## FeNi in P4/mmm, with the lattice vectors of FePt
DFT-PBEsol results
N(E) within ~0.2 eV of EF: 0.881 states/eV per atom
spin polarization near the Fermi level: -57.94 %
largest on-site spin moment: 2.868 Bohr magnetons
measured: unstrained FeNi (alloy, Fm-3m): ordered moment = 2.6 μB (for Fe, neutron diffuse scattering)

## HfSnN2Cl2, sheet
DFT-PBEsol results
calculated energy band gap: 2.1 eV

## WMo3Te8 in Imm2, +1% biaxial strain parallel to (010)
rev-vdW-DF2 results
harmonic average of the effective mass of holes over crystal directions: 1.372 m_e
elastic strain energy: 2.233 meV/atom
average of the two in-plane principal stresses (tension taken as positive): 1.458 GPa

## Cs2PtI6 in Fm-3m, +2.4% biaxial strain in the (111) plane
r2SCAN+rVV10 results
volume per atom: 42 A^3/atom
measured: unstrained Cs2PtI6 (Fm-3m): volume = 38.59 Å³/atom (diffraction)

## PbSnO3 in Pm-3m, 20 GPa
DFT-PBE results
frequency of the lowest Γ-point optical mode (negative values denote imaginary frequencies): -90.09 cm^-1

## L12 PtNi3 in Pm-3m
SCAN results
magnetization M: 0.7 μB/atom
measured: saturation moment per atom = 0.415 μB (Cu3Au type, 0 K, ordered state)

## Ge2Ga2S5 in P-3m1
MS2 results
N(E) within ~0.2 eV of EF: 0.072 states/eV per atom

## HfTa2Nb2N5 in I4mm
SevenNet-l3i5 (machine-learned potential) results
volume per atom: 11 A^3/atom

## GeSi5 in P2/m, at 1 GPa
GFN1-xTB (tight binding) results
calculated lowest direct bandgap: 0.499 eV

## Ga3AlAs4 in I-42m, +3% uniaxial strain along [100]
DFT-PBEsol results
calculated lowest direct bandgap: 0.578 eV
measured: Ga0.75Al0.25As (alloy, F-43m): band gap = 1.81 eV (film, 300 K, direct, reflectivity)

## Pd4Au3Ag2Sn3 in P-3m1, -2.4% biaxial strain in the (11-20) plane
DFT-r2SCAN results
calculated energy band gap: 0.0 eV

## TaNi3 in I4/mmm, with the lattice vectors of TaPd3
DFT-PBE results
N(E) within ~0.2 eV of EF: 0.516 states/eV per atom
mean magnitude of the group velocity on the Fermi surface: 3.499 10⁵ m/s
largest on-site spin moment: 0.000 Bohr magnetons

## PdInSi in I4mm
DFT-PBEsol results
formation enthalpy: -0.2 eV per atom

## BaAl2HfO6 in Imm2
DFT-PBEsol results
electron effective mass m*: 1.26 m_e

## CaLaRu2O6 in Fm-3m
DFT-PBE results
remark: doubtful
largest on-site spin moment: 0.793 Bohr magnetons

## Zn3HgSTe3 in P3m1
Stillinger-Weber (force field) results
Hill-averaged shear modulus GH: 22.00 GPa
VRH Young's modulus: 59.18 GPa
elastic constant C11: 94.97 GPa
elastic constant C12: 52.03 GPa
elastic constant C13: 45.00 GPa
elastic constant C33: 97.52 GPa

## CaLaNi2O5 in P4/mmm
DFT-r2SCAN results
largest on-site spin moment: 1.200 Bohr magnetons

## Mg4SnSiO8 in P2/m
MACE-MPA-0 (machine-learned potential) results
frequency of the lowest Γ-point optical mode (negative values denote imaginary frequencies): 118.7 cm^-1

## Ti2PdZn in P4/mmm, +2% biaxial strain parallel to (001)
DFT-PBEsol results
remark: doubtful
elastic strain energy: 2.829 meV/atom

## ScGe2TaO6 in Amm2
MACE-MPA-0 (machine-learned potential) results
B0: 93 GPa

## β-HfNCl, +1% biaxial strain parallel to (0001)
PBE+D3(BJ) results
elastic strain energy: 2.570 meV/atom
average of the two in-plane principal stresses (tension taken as positive): 2.508 GPa

## Au2BrI in Amm2
PBEsol+D3(BJ) results
calculated energy band gap: 0.0 eV

## CdZnPb in P-6m2, 8 GPa
DFT-PBEsol results
volume per atom: 20 A^3/atom

## SbTaO4 in Cmmm
DFT-PBEsol results
a-axis lattice constant: 7.049 Å
b: 7.186 Å
unit cell dimension c: 3.178 Å
density ρ: 7.567 g/cm3
average nearest-neighbour interatomic distance: 2.030 Å
measured: SbTaO4 (stibiotantalite, Pna21): density = 7.583 g/cm³ (synthetic, calculated from X-ray cell)

## Ge3Sn3N8 in P-6
PET-OMat-S (machine-learned potential) results
Hill-averaged shear modulus GH: 50.73 GPa
VRH Young's modulus: 128.8 GPa
elastic constant C11: 149.8 GPa
elastic constant C12: 67.91 GPa
elastic constant C13: 36.76 GPa
elastic constant C33: 267.5 GPa

## Hf4ZrCN4 in R3m
PET-MAD-S 1.6 (machine-learned potential) results
Hill-averaged shear modulus GH: 142.1 GPa
VRH Young's modulus: 350.8 GPa
elastic constant C11: 401.1 GPa
elastic constant C12: 113.8 GPa
elastic constant C13: 148.0 GPa
elastic constant C33: 360.9 GPa

## Au in I4/mmm
DFT-PBEsol results
a-axis lattice constant: 3.455 Å
unit cell dimension c: 2.873 Å
density ρ: 19.07 g/cm3
average nearest-neighbour interatomic distance: 2.834 Å
measured: Au (ccp, Fm-3m): density = 19.32 g/cm³ (293 K)

## RuPtCu2Al8 in C222
MACE-MPA-0 (machine-learned potential) results
remark: without LO-TO splitting
highest Γ-point phonon frequency: 337 cm^-1

## ZrTi6PtSi8 in Pm
PET-OMAD-S (machine-learned potential) results
volume per atom: 15 A^3/atom

## In3GaSe3S, sheet, -2.4% in-plane biaxial strain
HSE06@PBE results
calculated lowest direct bandgap: 2.789 eV

## VNI, sheet
DFT (LDA) results
average nearest-neighbour interatomic distance: 2.210 Å
geometric thickness (center to center of the outermost atoms): 7.977 Å
a-axis lattice constant: 3.168 Å
average of the 3 shortest interatomic distances from the V site: 1.908 Å

## double perovskite Cs2AgSbCl6 in Fm-3m, -2% uniaxial strain along [001]
PBE0@PBE results
calculated energy band gap: 2.9 eV